Simulation summary

formula, space group, case, theory, remark, result, experimental value
FeCo₂Ge₂, No. 51, -, OFR2, -, density of states within about 0.4 eV of the Fermi level 0.768 states/eV per atom; spin polarisation near the Fermi level -23.79 %; largest spin moment on one atom 2.376 μB, -
LaRhNiP₂, No. 67, -, HSE06, -, density of states within about 0.4 eV of the Fermi level 0.315 states/eV per atom, -
AgSnBi, No. 166, "neutral Ag_Sn defect, 24-atom cell", r2SCAN+SOC, -, density of states within about 0.4 eV of the Fermi level 0.229 states/eV per atom, -
Bi₅S₈, No. 216, "neutral V_Bi defect (6-fold site), 26-atom cell", PBEsol, -, density of states within about 0.4 eV of the Fermi level 0.630 states/eV per atom, -
YMnPt₆, No. 123, "neutral V_Pt defect (next to 2 Mn, 8 Pt and 2 Y), 32-atom cell", HSE06, -, density of states within about 0.4 eV of the Fermi level 0.509 states/eV per atom; spin polarisation near the Fermi level 3.14 %; largest spin moment on one atom 4.398 μB, -
ZrTiTa₃Si₄, No. 4, -, r2SCAN+SOC, -, density of states within about 0.4 eV of the Fermi level 0.371 states/eV per atom, -
Ti₂ZrMoTe₈, -, isolated sheet, r2SCAN, -, density of states within about 0.4 eV of the Fermi level 0.336 states/eV per atom; spin polarisation near the Fermi level 17.22 %; largest spin moment on one atom 1.937 μB, -
Ti3Ta2NbRu6, P4mm, "W substituting for Ta (site 2 of 2), 1 in 4", HSE06, -, density of states within about 0.4 eV of the Fermi level 0.579 states/eV per atom, -
Hf₂Zr₂S₇Te, No. 6, "Se_S defect (site 3 of 7), 1 in 14", r2SCAN, -, density of states within about 0.4 eV of the Fermi level 0.134 states/eV per atom, -
SrCu3, C2/m, -, r2SCAN, -, density of states within about 0.4 eV of the Fermi level 0.430 states/eV per atom, -
CuHf₂Bi₃, No. 115, -, r2SCAN+SOC, -, density of states within about 0.4 eV of the Fermi level 0.511 states/eV per atom, -
RuCo5Cu2, P-6m2, -, LDA, -, density of states within about 0.4 eV of the Fermi level 1.128 states/eV per atom; spin polarisation near the Fermi level -22.87 %; largest spin moment on one atom 1.517 μB, -
CrRh₂, No. 141, -, r2SCAN, doubtful, density of states within about 0.4 eV of the Fermi level 0.860 states/eV per atom; spin polarisation near the Fermi level 39.72 %; largest spin moment on one atom 2.676 μB, -
U3Au3Sn4, I-43d, "neutral Sn vacancy, 40-atom cell", PBEsol, not the ground state, density of states within about 0.4 eV of the Fermi level 2.248 states/eV per atom; spin polarisation near the Fermi level 75.07 %; net spin moment of the cell 22.75 μB; largest spin moment on one atom 1.890 μB, -
Cs₄Rb₂SbBi, No. 187, "K_Cs defect (next to 1 Bi, 4 Cs, 3 Rb and 3 Sb), 1 in 16", PBEsol, -, density of states within about 0.4 eV of the Fermi level 0.665 states/eV per atom, -
Ti4Fe2Ir4Pd2ZnGa3, Fmm2, -, HISS, -, density of states within about 0.4 eV of the Fermi level 0.282 states/eV per atom; spin polarisation near the Fermi level 24.05 %; largest spin moment on one atom 2.729 μB, -
Ta2NbWS8, P3m1, -, r2SCAN+rVV10, -, density of states within about 0.4 eV of the Fermi level 0.489 states/eV per atom, -
LiPVO4F, P-1, "Sn substituting for P, 1 in 4", PBEsol, -, density of states within about 0.4 eV of the Fermi level 0.328 states/eV per atom; spin polarisation near the Fermi level 99.90 %; net spin moment of the cell 7 μB; largest spin moment on one atom 1.467 μB, -
YMn₂Ge₂, No. 139, -, mBEEF, -, density of states within about 0.4 eV of the Fermi level 0.549 states/eV per atom; spin polarisation near the Fermi level -44.31 %; largest spin moment on one atom 3.759 μB, "ordered moment = 2.23 μB (for Mn, 2 K, neutron powder diffraction)"
Cs2TaF2Br4, C2/m, "neutral F vacancy, 36-atom cell", r2SCAN, -, density of states within about 0.4 eV of the Fermi level 0.314 states/eV per atom, -
Sc4Rh2AuCu, R-3m, "Pd substituting for Cu, 1 in 4", PBEsol, -, density of states within about 0.4 eV of the Fermi level 0.631 states/eV per atom, -
Sr₂ZnHg₂Al, No. 187, -, HSE06, -, density of states within about 0.4 eV of the Fermi level 0.482 states/eV per atom, -
Sn₅Te₆, No. 12, "Sb_Sn defect (site 1 of 3), 1 in 15", EV93, -, density of states within about 0.4 eV of the Fermi level 0.469 states/eV per atom, -
Rh₅NiAl₆, No. 71, -, HISS, -, density of states within about 0.4 eV of the Fermi level 0.268 states/eV per atom, -